Simulation summary

Formula; Symmetry; Case; Method; Remark; Result; experiment
ordered In₀.₅Ga₀.₅P₀.₅Sb₀.₅; P2₁/m, no. 11; using the InAlPSb cell parameters; HSE06; -; lowest optical phonon at the zone centre (negative if imaginary) 21.95 cm⁻¹; -
CsKAsH; P3m1, no. 156; -; r2SCAN; -; calculated smallest direct gap 1.412 eV; -
anatase titanium(IV) oxide; -; (100) in-plane biaxial strain of -1%; PBEsol; without LO-TO splitting; highest zone-center phonon 641 cm⁻¹; unstrained TiO2 (anatase, I41/amd): highest zone-centre phonon = 639 cm⁻¹ (powder, Raman)
TiVGe; Ima2, no. 46; -; HSE06; -; density of states within about 0.2 eV of the Fermi level 0.552 states/eV per atom; -
Ir₂ZnAl; P4/mmm, no. 123; -; r2SCAN-L; -; volume 13.7 Å³ per atom; -
Ag₂PbSe₂O₈; R-3m, no. 166; -; MACE-MPA-0 (machine-learned potential); without LO-TO splitting; highest zone-center phonon 787 cm⁻¹; -
Ca₂SbF; Pmmn, no. 59; -; PET-MAD-S 1.6 (machine-learned potential); -; formation energy -2.29 eV per atom; -
NbIrCu₄; F-43m, no. 216; -; r2SCAN; doubtful; phonon-limited resistivity at 300 K 30.5 μΩ cm; -
HfPdCuIn; Imm2; -; r2SCAN; -; density of states within about 0.4 eV of the Fermi level 0.377 states/eV per atom; -
Zr3Ir6Fe2Co; C2/m; -; optB88-vdW; -; calculated band gap 0.00 eV; -
BaSrSc4S4Se4; C222; at 4 GPa; BEEF-vdW; -; volume 26.6 Å³ per atom; -
ordered In₀.₈Ga₀.₂As; Imm2, no. 44; -; HSE12s; -; calculated band gap 0.58 eV; "In0.8Ga0.2As (alloy, F-43m): band gap = 0.51 eV (film, 300 K, direct; epitaxial single crystal on (100) GaAs, n = 1e17-1e18 cm-3, electroreflectance)"
NbCo2Pt; Fm-3m; -; optB88-vdW; -; volume 13.5 Å³ per atom; -
YTaSb; P4/nmm, no. 129; -; vdW-DF3-opt1; -; density of states within about 0.2 eV of the Fermi level 0.510 states/eV per atom; -
ordered In₀.₅Al₀.₅P₀.₅As₀.₅; Pmm2, no. 25; uniaxially strained by +1.5% along [001]; M05; -; calculated band gap 2.40 eV; -
ordered SiSe₀.₅S₁.₅; P-3m1, no. 164; -; rVV10; -; electron effective mass 0.38 electron masses; -
ordered Cd₀.₅Zn₀.₅O; Pmc2₁, no. 26; -; GW (G0W0@r2SCAN); -; calculated smallest direct gap 0.974 eV; -
CsZnCdBO3Cl2; R3; -; r2SCAN+D3(BJ); -; "hole mass (harmonic mean over directions) 2.434 m_e; highest zone-centre vibration of the computed cell 1253 cm⁻¹; energy of mixing from CsZn2BO3Cl2 and CsCd2BO3Cl2 in the R32 structure -1.892 meV/atom"; -
Pd5SnSe2; I4/mmm; -3% biaxial strain in the (001) plane; r2SCAN+D3(BJ); without LO-TO splitting; highest zone-center phonon 244 cm⁻¹; -
Al₂Ge₂O₇; C2/m, no. 12; -; HSE06; -; calculated band gap 5.74 eV; -
Ca2ZnSSe2; Cmc21; -; HSE06; -; calculated smallest direct gap 3.327 eV; -
La2CuGaAl6; P4mm; -; WC; doubtful; density of states within about 0.2 eV of the Fermi level 0.382 states/eV per atom; -
KTiF₂Cl₂; P4/mmm, no. 123; -; PBEsol+U; -; "density of states within about 0.2 eV of the Fermi level 0.415 states/eV per atom; spin polarisation near the Fermi level 99.91 %; largest spin moment on one atom 0.918 μB"; -
TiNiSb; P4/nmm; -; SevenNet-l3i5 (machine-learned potential); -; formation energy -0.50 eV per atom; -